[MACE-MPA-0 (machine-learned potential)] NbRu (space group Cmcm): volume per atom = 16 Å^3/atom [experiment: NbRu (P4/mmm): volume 15.21 Å³/atom (diffraction)]
[HISS] RuPtO4 (space group Cmmm), +2.4% biaxial strain in the (001) plane (remark: doubtful: the run may have ended in a false, metastable or unconverged electronic or spin state; without LO-TO splitting): highest Γ-point phonon frequency = 789 cm⁻¹
[SCAN] tetragonal Sc6AlSn intermetallic (space group P4/mmm) (remark: doubtful: it includes the strain energy of another functional's geometry): ΔH_f = -0.4 eV/atom
[DFT (PBEsol)] orthorhombic La2CaNi2 intermetallic (space group Cmmm): D(E) averaged from about 0.2 eV below to about 0.2 eV above E_F = 0.899 states/eV per atom, Voigt–Reuss–Hill shear modulus = 15.07 GPa, Young's modulus (Voigt–Reuss–Hill average) = 40.42 GPa, free-carrier plasma energy averaged over all directions = 3.755 eV, orientationally averaged ρλ figure of merit = 14.48 10⁻¹⁶ Ω m², Poisson's ratio ν_H in the Hill approximation = 0.341
[PET-OMat-S (machine-learned potential)] tetragonal CaNiPb intermetallic (space group P4/nmm): volume per atom = 24 Å^3/atom
[r2SCAN meta-GGA] tetragonal AlBP2 (space group P-4m2), under uniaxial strain of -1.5% in the [110] direction: a-axis lattice constant = 3.470 Å, c-axis lattice parameter = 5.226 Å, ρ = 2.632 g cm⁻³, mean distance to the closest neighbouring atom = 2.114 Å, shortest Al–neighbor distance in the first coordination shell = 2.307 Å, first-shell Al bond distance (max.) = 2.307 Å
[r2SCAN meta-GGA] orthorhombic MgNi2AsP (space group Fmm2): D(E) averaged from about 0.4 eV below to about 0.4 eV above E_F = 0.438 states/eV per atom, highest zone-center phonon frequency of the computed cell = 394.5 cm⁻¹
[r2SCAN meta-GGA] orthorhombic chromium indium boride Cr2InB2 (space group Cmmm): ΔH_f = -0.1 eV/atom
[HSE06 hybrid DFT] rhombohedral Hf2NiAl3 intermetallic (space group R-3m): ΔH_f = -0.6 eV/atom
[PET-OMat-S (machine-learned potential)] orthorhombic strontium cadmium antimonide Sr2CdSb2 (space group Cmc2_1): ΔH_f = -0.8 eV/atom
[r2SCAN+D3(BJ)] monoclinic Hf2GeS4Se2 (space group Cm): volume per atom = 23 Å^3/atom
[r2SCAN meta-GGA] rhombohedral LaLiSTe (space group R-3m), biaxially strained by +0.75% in the (10-10) plane (remark: without LO-TO splitting): highest Γ-point phonon frequency = 307 cm⁻¹
[evGW@r2SCAN] cubic magnesium sulfide MgS2 (space group Pa-3), biaxially strained by +2% in the (001) plane: computed energy band gap = 4.7 eV
[TM] trigonal CrFe2Ir9 intermetallic (space group P-3m1): magnetization M = 0.6 μB per atom
[HSE06 hybrid DFT] Bi2S3 (space group P21/m), on the lattice of Bi2Se3 (remark: without LO-TO splitting): highest Γ-point phonon frequency = 277 cm⁻¹
[DFT-LDA] rhombohedral CdZnSeTe (space group R3m), biaxially strained by +1.6% in the (10-10) plane, cell otherwise fixed: strain energy per atom = 5.239 meV atom⁻¹, average in-plane normal stress (+ tensile, − compressive) = 1.845 GPa
[HSE06 hybrid DFT] tetragonal yttrium scandium indium nitride YScIn2N4 (space group P4/mmm), biaxially strained by +2.4% in the (001) plane: volume per atom = 13 Å^3/atom
[DFT (PBEsol)] Heusler HfRh2Al: lowest zone-center optical phonon frequency (negative if imaginary) = 155.9 cm⁻¹
[DFT (PBEsol)] hexagonal VTaCB (space group P-6m2), fixed VTaCN cell: computed energy band gap = 0.0 eV
[DFT (PBEsol)] LiB (space group P63/mmc), on the lattice of IrB: computed energy band gap = 0.0 eV
[PET-OMat-S (machine-learned potential)] hexagonal VWPt6 intermetallic (space group P-6m2): bulk modulus K = 258 GPa
[r2SCAN meta-GGA] tetragonal potassium magnesium zinc arsenide K2MgZnAs2 (space group P-4m2): volume per atom = 25 Å^3/atom
[r2SCAN-L] SrPbSe2 (space group P4/mmm): ΔH_f = -1.5 eV/atom
[DFT-LDA] Au: volume per atom = 17 Å^3/atom [experiment: volume 16.88 Å³/atom (293 K, diffraction)]